compound; symmetry; case; method; remark; highest phonon wavenumber at q = 0 (without LO–TO splitting) [1/cm]; measured
Au2Cu2SnSb; #107; -; PET-OMat-S (machine-learned potential); without LO-TO splitting; 164; -
NbMnCoAl; #216; -; DFT-LDA; without LO-TO splitting; 342; -
Cd4HgTe5; R3m; -; PET-OMat-S (machine-learned potential); without LO-TO splitting; 147; -
Ga2AlAs2Sb; #156; under uniaxial strain of +1.5% in the [11-20] direction; PET-OMat-S (machine-learned potential); without LO-TO splitting; 320; -
tin(II) oxide; -; 2D slab, biaxial strain ε∥ = +1%; DFT (PBE); "doubtful: the differences between the cells may be largely numerical noise or rounding; without LO-TO splitting"; 556; -
ordered CdSe0.75Te0.25; #156; under uniaxial strain of +3% in the [0001] direction; PET-OMat-S+D3(BJ) (machine-learned potential); without LO-TO splitting; 190; -
calcium diiodide; #58; under uniaxial strain of +0.8% in the [010] direction; r2SCAN meta-GGA; without LO-TO splitting; 190; -
Pd2NiPtGe4; #6; -; SevenNet-0 (machine-learned potential); without LO-TO splitting; 216; -
anatase (titanium(IV) oxide); -; -; DFT-LDA; without LO-TO splitting; 643; highest zone-centre phonon 639 cm⁻¹ (anatase, powder, Raman)
ordered Hg0.5Zn0.5S; #186; -; PBE+D3(BJ); without LO-TO splitting; 333; -
CsCl-type LiHg; #221; -; r2SCAN meta-GGA; without LO-TO splitting; 264; -
rock-salt cadmium(II) sulfide; -; -; r2SCAN meta-GGA; without LO-TO splitting; 140; CdS (F-43m): highest zone-centre phonon 246 cm⁻¹ (film, 4.1 nm, 100 K, in situ resonant Raman)